Calculated properties

DFT-PBE predicts that FeCo2Mn (P4mm) (remark: doubtful) has a Drude plasma energy (along c) of 4.516 eV, a resistivity times mean free path, ρλ (mean over directions) of 5.985 10⁻¹⁶ Ω m², a resistivity times mean free path, ρλ (in the basal plane) of 5.193 10⁻¹⁶ Ω m² and a resistivity times mean free path, ρλ (along c) of 8.611 10⁻¹⁶ Ω m².

DFT-PBE gives Mg6ZnS7 (magnesium zinc sulfide) (R-3m) a formation energy of -1.3 eV/atom.

DFT-PBEsol gives B4 MgO (uniaxial strain ε = +1.6% along [11-20]) an energy relative to the unstrained cell of 0.904 meV/atom and a uniaxial stress, positive in tension of 0.810 GPa.

DFT-PBE predicts that LiLaPbP2 (lithium lanthanum lead phosphide) (Pmmm) has a formation energy of -0.7 eV/atom.

DFT-PBE gives CoPtGeSi (P21) (-1.2% uniaxial strain along [100]) a longest distance from Pt to its first shell of neighbours of 2.962 Å and a mean transverse strain of 0.534 %.

PET-OMAD-S (machine-learned potential) gives Ba3Ge2 (barium germanide) (P43212) a lowest optical phonon at the zone centre (negative if imaginary) of 30.36 cm⁻¹.

DFT-PBE predicts that CrPt3Si4 (chromium platinum silicide) (R3) (remark: doubtful: it includes the strain energy of another functional's geometry) has a formation energy of -0.4 eV/atom.

DFT-PBE gives V4AlC3 MAX phase (P63/mmc) a volume of 11 Å³/atom.

DFT-PBEsol gives CoNi3Ge2Si2 (P4mm) (+0.8% uniaxial strain along [001]) a mean transverse strain of -0.253 %.

DFT (LDA) predicts that delta-WN (+1% isotropic strain within the (0001) plane) has a volume of 10 Å³/atom. Experiment gives unstrained WN (P-6m2) a volume of 10.23 Å³/atom (diffraction).

AM05 gives nickeline (NiAs) (P63/mmc) a density of states within about 0.2 eV of the Fermi level of 0.561 states/eV per atom and a mean Fermi velocity of 5.442 10⁵ m/s.

LAK gives Ta2HfSi6 (C222) a density of states within about 0.2 eV of the Fermi level of 0.190 states/eV per atom.

PBE0@PBE gives antifluorite K2O (uniaxial strain ε = +1.6% along [111]) a calculated band gap of 4.1 eV.

DFT (LDA) predicts that CoPt2Ni2Si4 (cobalt platinum nickel silicide) (P3m1) (uniaxial strain ε = +0.5% along [0001]) has a volume of 13 Å³/atom.

DFT (LDA) predicts that AgInSSe (Cc) (at the lattice parameters of AgGaSSe) has a mean electron effective mass of 0.11 m_e.

rSCAN gives PbSnO3 (lead tin oxide) (C2/m) a calculated smallest direct gap of 2.003 eV. When PbSnO3 (Fd-3m) is measured, the band gap is 2.8 eV (powder, UV-vis diffuse reflectance).

DFT-PBEsol predicts that orthorhombic perovskite BaZrS3 ((100)-plane biaxial strain: +3%, cell clamped out of plane) (remark: without LO-TO splitting) has a highest zone-center phonon frequency of 349 cm-1.

DFT-PBEsol predicts that HfTi2Nb3C5N (Cm) (sheared by +2.25% between the [001] and [010] axes) has a mean distance to the nearest neighbour of 2.157 Å, a shortest distance from N to its first shell of neighbours of 2.113 Å and a longest distance from N to its first shell of neighbours of 2.309 Å.

rigid-ion Morse (force field) gives Sr2TiGeO6 (Fm-3m) a lowest optical phonon at the zone centre (negative if imaginary) of 149.2 cm⁻¹.

MS2 predicts that ZrWN2 (zirconium tungsten nitride) (P-6m2) (remark: doubtful: it includes the strain energy of another functional's geometry) has a formation energy of -0.8 eV/atom.

SevenNet-l3i5+D3(BJ) (machine-learned potential) gives InAl3O6 (indium aluminum oxide) (R-3) a formation energy of -2.7 eV/atom.

HSE03 predicts that a free-standing 2D crystal of Bi2Te3 (bismuth telluride) (both in-plane lattice constants changed by +1%) has an electron affinity of 4.5 eV.

DFT (LDA) predicts that rocksalt TaC (Fm-3m) has a density of 14.93 g/cm³, a mean distance to the nearest neighbour of 2.206 Å, a lattice constant a of 4.411 Å and a mean distance from the Ta site to its 6 nearest neighbours of 2.206 Å. Experiment gives it a density of 14.5 g/cm³ (cubic, 293 K) and a = 4.456 Å.

DFT-PBE gives the Zr-V-Ru compound Zr2V3Ru (P63/mmc) a largest spin moment on one atom of 0.000 μB.